We ran DFT-r2SCAN on Mg2CdZn2Te5 (space group I-4m2) and found that its cell length a is 4.474 angstrom, its lattice parameter c is 31.91 angstrom, its density is 4.836 g/cc and its mean nearest-neighbour distance is 2.722 angstrom. When Sc2InAl2N5 (space group R-3m, #166) (4 GPa) is calculated with DFT-r2SCAN, the cell length a is 3.067 angstrom, the lattice parameter c is 37.69 angstrom, the density is 5.333 g/cc, the mean nearest-neighbour distance is 2.142 angstrom, the shortest Sc nearest-neighbour distance is 2.207 angstrom and the longest Sc bond length in the first coordination shell is 2.207 angstrom. We ran DFT-PBEsol on ErSF (space group P4/nmm, #129) (remark: not the ground state) and found that its cell length a is 3.723 angstrom, its lattice parameter c is 6.750 angstrom, its density is 7.750 g/cc and its mean nearest-neighbour distance is 2.531 angstrom. Experimentally, ErSF (P4/nmm) has a = 3.746, c = 6.813 Å (single crystal, 293 K, single-crystal X-ray diffraction) and a density of 7.63 g/cm³ (tetragonal PbFCl type, X-ray density). When Mg2BiPO6 (space group Cmcm) is calculated with DFT-r2SCAN, the cell length a is 7.802 angstrom, the lattice parameter b is 11.94 angstrom, the lattice parameter c is 5.284 angstrom, the density is 5.189 g/cc, the mean nearest-neighbour distance is 1.787 angstrom and the average distance between P and its 4 nearest neighbours is 1.540 angstrom. When D022 vanadium trialuminide (space group I4/mmm, #139) is calculated with DFT-PBEsol, the cell length a is 3.738 angstrom, the lattice parameter c is 8.246 angstrom, the density is 3.801 g/cc, the mean nearest-neighbour distance is 2.643 angstrom and the average distance between Al and its 12 nearest neighbours is 2.736 angstrom. As measured, it has a = 3.78, c = 8.33 Å (D0_22). When Zn3GaAlS6 (space group R3m, #160) is calculated with r2SCAN+D3(BJ), the cell length a is 3.692 angstrom, the lattice parameter c is 53.37 angstrom, the density is 3.837 g/cc and the mean nearest-neighbour distance is 2.297 angstrom. When TaMo5 (space group P2/m, #10) (uniaxial strain ε = -1% along [100]) is calculated with DFT-r2SCAN, the cell length a is 4.438 angstrom, the lattice parameter b is 4.510 angstrom, the lattice parameter c is 5.263 angstrom, the density is 11.49 g/cc, the mean nearest-neighbour distance is 2.719 angstrom and the shortest Ta nearest-neighbour distance is 2.743 angstrom. We ran DFT-HSE06 on MgCd2ZnSO3 (space group Pm) (+1.6% uniaxial strain along [010]) and found that its cell length a is 5.619 angstrom, its lattice parameter b is 3.650 angstrom, its lattice parameter c is 6.201 angstrom, its density is 5.153 g/cc, its mean nearest-neighbour distance is 2.081 angstrom and its shortest Mg nearest-neighbour distance is 1.989 angstrom. We ran DFT-HSE06 on lanthanum tungsten nitride (space group Pmc21, #26) and found that its cell length a is 3.935 angstrom, its lattice parameter b is 5.661 angstrom, its lattice parameter c is 5.808 angstrom, its density is 9.363 g/cc, its mean nearest-neighbour distance is 2.002 angstrom and its average distance between W and its 6 nearest neighbours is 2.039 angstrom. We ran DFT-r2SCAN on Rh10SnPb (space group C2/m, #12) (uniaxial strain ε = +1% along [100]) and found that its cell length a is 7.863 angstrom, its lattice parameter b is 7.802 angstrom, its lattice parameter c is 6.155 angstrom, its density is 12.57 g/cc, its mean nearest-neighbour distance is 2.698 angstrom and its shortest Rh nearest-neighbour distance is 2.656 angstrom. We ran DFT-HSE06 on Ca2VO3 (space group Immm, #71) (uniaxial strain ε = -1.6% along [010]) and found that its cell length a is 3.276 angstrom, its lattice parameter b is 4.561 angstrom, its lattice parameter c is 9.798 angstrom, its density is 4.063 g/cc, its mean nearest-neighbour distance is 2.253 angstrom and its shortest O nearest-neighbour distance is 2.225 angstrom. We ran DFT-HSE06 on Ra2LaOsO6 (space group Fm-3m, #225) (remark: not the ground state) and found that its cell length a is 8.646 angstrom, its density is 9.015 g/cc and its mean nearest-neighbour distance is 2.223 angstrom. We ran HSE06+D3 on tetragonal CHN (3 GPa) and found that its cell length a is 3.940 angstrom, its lattice parameter c is 4.164 angstrom, its density is 1.389 g/cc, its mean nearest-neighbour distance is 1.104 angstrom, its shortest C nearest-neighbour distance is 1.083 angstrom and its longest C bond length in the first coordination shell is 1.148 angstrom. In experiments on CHN (phase I (tetragonal, high-temperature), I4mm) at ambient pressure, a = 4.63, c = 4.34 Å (diffraction). We ran DFT-r2SCAN on GeSi2 (space group P-3m1, #164) (1.5 GPa) and found that its cell length a is 3.875 angstrom, its lattice parameter c is 9.481 angstrom, its density is 3.470 g/cc, its mean nearest-neighbour distance is 2.357 angstrom, its shortest Ge nearest-neighbour distance is 2.378 angstrom and its longest Ge bond length in the first coordination shell is 2.392 angstrom. When Ru2Rh4In5Ga (space group I4mm, #107) (uniaxial strain ε = +1% along [110]) is calculated with DFT-r2SCAN, the cell length a is 4.506 angstrom, the lattice parameter c is 18.91 angstrom, the density is 10.88 g/cc, the mean nearest-neighbour distance is 2.719 angstrom, the shortest Ga nearest-neighbour distance is 2.650 angstrom and the longest Ga bond length in the first coordination shell is 3.210 angstrom. We ran DFT-r2SCAN on SnSi3 (space group P3m1, #156) and found that its cell length a is 4.025 angstrom, its lattice parameter c is 6.689 angstrom, its density is 3.592 g/cc, its mean nearest-neighbour distance is 2.422 angstrom, its shortest Si nearest-neighbour distance is 2.362 angstrom and its longest Si bond length in the first coordination shell is 2.607 angstrom.